Crystal, Space group, System, Method, Calculated Eg (direct) [eV], measured
rhombohedral ScCuF₄, R3̄m, -, PBE, 0.789, -
cubic Ag₂O, -, +0.75% [110] uniaxial strain, HSE03, 0.980, unstrained Ag2O (Pn-3m): band gap = 1.2 eV (approximate value)
PbAs2O6, P-31m, -, GW (G0W0 from PBE), 4.622, -
orthorhombic Ta₂O₅, Pmmn, -, PBE0@PBE, 5.247, "Ta2O5 (Amm2): band gap = 4.0 eV (powder, diffuse reflectance)"